DFT results

Crystal  Symmetry  Case  Functional  Remark  Result  experimental value
HfCo$_3$Al$_2$ intermetallic  P6/mmm  -  DFT-PBE  -  density 8.286 g/cc; average nearest-neighbor distance 2.452 Å; lattice constant a 5.055 Å; length of lattice vector c 3.706 Å; mean bond length between the Al site and its 6 nearest neighbours 2.359 Å  -
zinc nickel oxide (ZnNiO$_2$)  R$\bar{3}$m  -  DFT-PBEsol  -  highest spin moment of any atom 1.514 μB  -
magnesium zinc oxide (MgZnO$_2$)  P3m1  -  PBEsol+D3  doubtful: it includes the strain energy of another functional's geometry  E$_f$ -2.09 eV/atom  -
Mg2 S1 Se1  P$\bar{4}$m2  -  DFT-PBEsol  -  polycrystalline shear modulus in the Voigt-Reuss-Hill approximation 16.38 GPa; isotropic Young's modulus in the Voigt–Reuss–Hill (VRH) scheme 44.53 GPa; elastic stiffness c11 81.00 GPa; elastic stiffness c12 31.11 GPa; elastic stiffness c13 46.88 GPa  -
Br1 I7 Pb2 Sn2  -  ultrathin sheet, biaxially strained in plane by +2%  DFT-PBE  -  average nearest-neighbor distance 3.187 Å; thickness d from the bottommost to the topmost atom 3.665 Å; minimum distance from I to its nearest neighbors 3.226 Å; longest I bond length in the first coordination shell 3.298 Å  -
GaAl2PAs2  P3m1  +0.5% uniaxial strain along [0001]  SevenNet-l3i5 (machine-learned potential)  -  E(ε) − E(0) 0.194 meV per atom; σ (uniaxial, tension positive) 0.555 GPa  -
Sn3CdO4  P4mm  -  r2SCAN+rVV10  -  mean atomic volume 17.3 A^3/atom  -
RhCu  P-6m2  -2% biaxial strain in the (0001) plane  DFT-PBEsol  -  out-of-plane strain normal to (0001) 1.487 %  -
cuprite (Cu$_2$O)  -  -  DFT-r2SCAN  -  mean atomic volume 12.9 A^3/atom  volume = 12.96 Å³/atom (diffraction)
sodium mercury bromide (NaHgBr$_2$)  R$\bar{3}$m  -  PET-OMat-S (machine-learned potential)  -  polycrystalline shear modulus in the Voigt-Reuss-Hill approximation 7.37 GPa; isotropic Young's modulus in the Voigt–Reuss–Hill (VRH) scheme 19.68 GPa; elastic stiffness c11 29.14 GPa; elastic stiffness c12 14.22 GPa; elastic stiffness c13 15.79 GPa; elastic stiffness c33 29.96 GPa  -
O1 Rb1 Se1 Ti1  Pmm2  -  DFT-HSE06  -  net spin moment 0.25 Bohr magnetons per atom  -
gold indium sulfide (AuInS$_2$)  -  ultrathin sheet  DFT-PBE  doubtful  WF 4.36 eV  -